Calculated properties

GeSe (P6_3/mmc, no. 194), under an applied pressure of 2 GPa; rev-vdW-DF2; bulk modulus: 63 GPa [experiment: GeSe (Pnma) at ambient pressure: bulk modulus = 37.9 GPa]
C4H6I2N2Zn (Cmcm); r²SCAN+D3(BJ); longest distance from I to its first shell of neighbours: 2.542 Å
Hf4Ru3Co (Pmmm), -0.5% biaxial strain in the (001) plane; r2SCAN meta-GGA; calculated band gap: 0.00 eV
Si4GeSn3 (P3m1, no. 156), -0.8% (0001) biaxial strain; GFN1-xTB (tight binding); volume: 25.9 Å³/atom